Calculated properties

When SrBi2Nb2O9 (Cmc21) is measured, the volume is 13.53 Å³/atom (diffraction). When orthorhombic strontium bismuth niobate is calculated with PBE0, the cell volume per atom is 14 Å3/atom. Experimentally, ReCl3 (R-3m) has a cohesive energy of 3.65 eV per atom (heats of formation). We ran r2SCAN+rVV10 on rhenium trichloride (ReCl3) (R-3m) and found that its atomisation energy per atom is 3.90 eV/atom. Experimentally, La3CuGeSe7 (P63) has a volume of 25.46 Å³/atom (diffraction). We ran LDA on La3CuGeSe7 (P63) and found that its cell volume per atom is 24 Å3/atom. Experiment gives PbSO4 (Pnma) a = 8.48 Å (synchrotron powder XRD, on the paper's own axes). We ran revPBE on barite-type lead sulfate and found that its length of lattice vector a is 8.864 angstrom, its unit-cell edge length b is 5.690 angstrom and its lattice constant c is 7.338 angstrom. As measured, PbVO2(SeO3)F (orthorhombic) has a band gap of 2.69 eV. When PbVO2(SeO3)F (Pbca) is calculated with B3LYP, the calculated band gap Eg is 4.6 eV. When CoSe2 (Pa-3) is measured, the Debye temperature is 345 K (calorimetric, low-temperature specific heat). When cubic CoSe2 (Pa-3) is calculated with revPBE, the speed of sound for longitudinal waves is 4.88 km/s, the transverse acoustic velocity is 2.87 km/s and the ΘD is 368 K. When TlInP2Se6 (P-1) is calculated with optB86b-vdW, the length of lattice vector a is 6.492 angstrom, the unit-cell edge length b is 7.541 angstrom, the lattice constant c is 12.208 angstrom, the lattice angle α is 100.20 °, the ∠(a, c) is 93.70 ° and the lattice angle γ is 114.10 °. Measurements on ZnS (F-43m) find a zone-centre TO phonon of 273 cm⁻¹ (zincblende, 300 K). We ran vdW-DF3-opt2 on zinc-blende ZnS and found that its ωTO(Γ) is 271 cm⁻¹. Experiment gives TiC (Fm-3m) a volume of 10.13 Å³/atom (diffraction). We ran r2SCAN-L on rock-salt TiC (Fm-3m) and found that its cell volume per atom is 10 Å3/atom. We ran RPBE on D019 lanthanum trialuminide and found that its cell volume per atom is 23 Å3/atom. We ran optB86b-vdW on CaC2-type barium carbide and found that its cell volume per atom is 23 Å3/atom. Measurements on BiSI (Pnma) find a band gap of 1.5 eV (powder, room-temperature diffuse reflectance). When demicheleite-(I) (bismuth sulfoiodide) (Pnma) (on the r2SCAN+rVV10 structure) is calculated with r2SCANh, the calculated band gap Eg is 2.6 eV. Experiment gives SnO2 (P42/mnm) a highest zone-centre phonon of 782 cm⁻¹ (rutile, single crystal, B2g). We ran LAK on rutile tin dioxide (P4_2/mnm) (remark: without LO-TO splitting) and found that its maximum zone-center phonon frequency (no LO-TO splitting) is 752 cm⁻¹. In the lab, InAs (F-43m) shows a shear modulus of 28 GPa, a Young's modulus of 74 GPa, a Poisson's ratio of 0.3, a C11 of 83.29 GPa and a C12 of 45.3 GPa (cubic, 298 K). We ran PBE on indium arsenide (InAs) and found that its isotropic shear modulus is 25.3 GPa, its tensile modulus (isotropic) is 64.6 GPa, its orientation-averaged Poisson's ratio is 0.278, its C11 is 70.6 GPa, its C12 is 37.4 GPa and its C13 is 37.4 GPa. Measurements on Mg (P63/mmc) find a shear modulus of 17.2 GPa (293 K), a Young's modulus of 45 GPa (hexagonal), a Poisson's ratio of 0.29 (isotropic), a C11 of 59.7 GPa (experimental value quoted from the AIP Handbook), a C12 of 26.2 GPa (hcp, single crystal, 298 K) and a C13 of 21.7 GPa (experimental value quoted from the AIP Handbook). We ran revPBE on hexagonal close-packed magnesium and found that its isotropic shear modulus is 17.9 GPa, its tensile modulus (isotropic) is 45.7 GPa, its orientation-averaged Poisson's ratio is 0.280, its C11 is 59.2 GPa, its C12 is 25.4 GPa and its C13 is 20.2 GPa. In experiments on CeRhAs (Pnma), the volume is 19.92 Å³/atom (diffraction). When CeRhAs (Pnma) is calculated with r2SCAN+D3, the cell volume per atom is 20 Å3/atom.